Simulation summary

In4Ga3AlN8 (Pm, No. 6) | GFN1-xTB (tight binding) | volume: 14.9 Å3/atom
KInTe2 (I4/mcm, No. 140) | HSE06@PBE | calculated bandgap: 1.72 eV
Ga2AlN3 (P63mc, No. 186) | AM05 | relative permittivity εr (electronic contribution, averaged over directions): 5.406 | isotropically averaged refractive index n(λ → ∞): 2.325 | signed birefringence (nε − nω): 0.036
Sc2InAlN4 (Pmmm, No. 47), at 15 GPa | PBEsol | hole eff. mass (directional harmonic avg.): 0.438 mₑ
LiMgSb (P4/nmm, No. 129) | PBEsol | incompressibility: 43 GPa
Fe2CoNi (P4/mmm, No. 123) | PBEsol | density of states within about 0.2 eV of the Fermi energy: 1.184 states/eV per atom | avg. Fermi velocity vF: 2.370 10⁵ m/s | electron spin polarization in an energy window around EF: -75.88 % | largest atomic spin magnetic moment: 2.664 μ_B
Ti5Nb (Pmmm, No. 47), -2.4% biaxial strain in the (010) plane | optB88-vdW | volume: 17.2 Å3/atom
Zn3CO (R32, No. 155) | HSE06@PBE | calculated bandgap: 2.53 eV
PdPt2NiSi4 (Pm, No. 6), at 4 GPa | r2SCAN | lattice parameter a: 5.421 Å | unit cell dimension b: 3.488 Å | c: 5.905 Å | mass per unit volume: 9.929 g/cm3 | mean nearest-neighbour distance: 2.362 Å | shortest Pt–neighbor distance in the first coordination shell: 2.395 Å
B2 WMo | PBE (remark: without LO-TO splitting) | highest Γ-point phonon frequency: 182 cm⁻¹
TaNbN2 (C2/m) | MACE-MPA-0 (machine-learned potential) | volume: 11.4 Å3/atom
MnP-type ZrTe, +1% uniaxial strain along [100], other dimensions held | PBE | density of states within about 0.2 eV of the Fermi energy: 0.404 states/eV per atom | strain energy Es: 0.698 meV atom⁻¹ | uniaxial stress (+ tensile, − compressive): 1.232 GPa
ZrYAg6 (R-3m, No. 166) | PBEsol | mass per unit volume: 9.214 g/cm3 | mean nearest-neighbour distance: 2.837 Å | lattice parameter a: 4.720 Å | c: 23.19 Å | ⟨dNN⟩ (Zr site, 8-fold coordination): 2.863 Å
CoCl2, isolated sheet, +4% uniaxial strain along a shortest lattice vector | WC | largest atomic spin magnetic moment: 2.484 μ_B
MgO (Pm-3n) | HSE06@PBE | calculated bandgap: 4.58 eV; vs observed: MgO (magnesia, Fm-3m): band gap 7.8 eV
MoSSe (P-6m2, No. 187), +3% biaxial strain in the (0001) plane | vdW-DF-C09 | calculated bandgap: 0.16 eV; vs observed: MoSSe (P3m1): band gap 1.96 eV (film, 1 layer, 13 K, scanning tunnelling spectroscopy)
zinc-blende InP (F-43m, No. 216) | r2SCAN | ν (Hill average): 0.284 | empirically estimated Vickers hardness: 5.226 GPa | longitudinal sound velocity vl (polycrystalline): 4.938 km s⁻¹ | transverse elastic wave velocity in the polycrystal: 2.711 km s⁻¹ | Debye temperature from elastic wave velocities: 304.9 K; vs observed: Poisson's ratio 0.36, microindentation hardness 4.1 GPa, longitudinal speed of sound 5.13 km/s (zincblende, 300 K), transverse speed of sound 3.1 km/s, Debye temperature 321 K (zincblende, 300 K)
W2MoS6 (P3m1), +3% biaxial strain in the (0001) plane | GFN1-xTB (tight binding) (remark: doubtful: it relaxed to a cell whose proportions differ from the given one's by over 8%) | calculated lowest direct bandgap: 0.888 eV
h-ScN | PBE (remark: without LO-TO splitting) | highest Γ-point phonon frequency: 496 cm⁻¹; vs observed: ScN (Fm-3m): highest zone-centre phonon 340.7 cm⁻¹ (film, spectroscopic ellipsometry)
MgZn2Te3 (Imm2), +3% biaxial strain in the (001) plane | PET-OMAD-S (machine-learned potential) | strain energy Es: 8.090 meV atom⁻¹ | mean in-plane normal stress in the tension-positive convention: 1.400 GPa
AsTe (Fm-3m), +0.8% uniaxial strain along [111] | PBE+D3 (remark: doubtful) | density of states within about 0.2 eV of the Fermi energy: 0.558 states/eV per atom | avg. Fermi velocity vF: 14.53 10⁵ m/s
ZrHfSiO6 (P2, No. 3), at 1.5 GPa | optB88-vdW (remark: doubtful) | hole eff. mass (directional harmonic avg.): 2.342 mₑ
BaSrPb2O6 (P4/mmm, No. 123) | SevenNet-0 (machine-learned potential) (remark: without LO-TO splitting) | highest Γ-point phonon frequency: 587 cm⁻¹
ZnIn2S4 (Ama2, No. 40) | HSE06@PBE | calculated bandgap: 2.36 eV; vs observed: ZnIn2S4 (hexagonal, P63mc): optical gap 2.44 eV (powder, hydrothermal flower-like particles about 1 um across, approximate value, UV-vis diffuse reflectance)
Ta3CN2 (Amm2, No. 38) | rev-vdW-DF2 | density of states within about 0.4 eV of the Fermi energy: 0.231 states/eV per atom
W4Se7S (Cm, No. 8), -2% biaxial strain in the (001) plane | PBE+D3(BJ) | maximum first-shell bond length around sulfur: 2.413 Å | out-of-plane strain ε⊥ for the (001) orientation: 0.624 %
Pb2ZrNbO6 (P4/mmm), at 5 GPa | PBEsol | density of states within about 0.2 eV of the Fermi energy: 0.346 states/eV per atom
GaAlP2 (P3m1, No. 156), +2.4% biaxial strain in the (11-20) plane, other dimensions held | PBE | mean nearest-neighbour distance: 2.410 Å | shortest Al–neighbor distance in the first coordination shell: 2.407 Å | maximum first-shell bond length around aluminum: 2.441 Å
MgZn3O4 (R3m, No. 160), -2% uniaxial strain along [1-100] | PBEsol | c: 31.60 Å | mass per unit volume: 5.010 g/cm3 | mean nearest-neighbour distance: 1.968 Å | shortest Zn–neighbor distance in the first coordination shell: 1.970 Å | maximum first-shell bond length around zinc: 1.979 Å | average lateral strain: 0.743 %
PdNi3GeSi (Pmma), at 4.5 GPa | PBE | volume: 12.3 Å3/atom
Cs2PdC2 (P-3m1, No. 164) | HSE06@PBE | calculated bandgap: 2.67 eV
KGe2Br5 (I4/mcm, No. 140) | PBE | calculated bandgap: 2.11 eV